Simulation summary

chalcopyrite cadmium silicon arsenide
functional: DFT-r2SCAN
volume: 24 Å3/atom

PbAl2S4 in I422
functional: HISS
volume: 23 Å3/atom

AlBO4Zn in I-4, No. 82, at 4 GPa
functional: vdW-DF3-opt1
volume: 10 Å3/atom

Al2WZn in I-4m2, No. 119, at 5 GPa
functional: MS2
volume: 14 Å3/atom

TiN (titanium nitride), +0.5% biaxial strain parallel to (001)
functional: DFT (LDA)
volume: 9 Å3/atom
measured: unstrained TiN (Fm-3m): volume = 9.51 Å³/atom (diffraction)

NaBiSn2O6 in Imm2
functional: DFT-r2SCAN
volume: 13 Å3/atom

CsGeS2Te in P1, No. 1
functional: optB88-vdW
volume: 35 Å3/atom

Ba2Sn3O8 in C2/m, -1.5% biaxial strain in the (001) plane
functional: r2SCAN+D3(BJ)-ATM
volume: 16 Å3/atom

InNaS2 in P-3m1, No. 164
functional: DFT (LDA)
volume: 20 Å3/atom
measured: InNaS2 (R-3m): volume = 20.76 Å³/atom (diffraction)

AsCuPd5 in P4/mmm, No. 123
functional: DFT-PBEsol
volume: 15 Å3/atom

MoNbP3V in R3, No. 146, -0.8% biaxial strain parallel to (0001)
functional: DFT-PBEsol
volume: 14 Å3/atom

InPdTiZn in F-43m, No. 216
functional: DFT-PBEsol
volume: 16 Å3/atom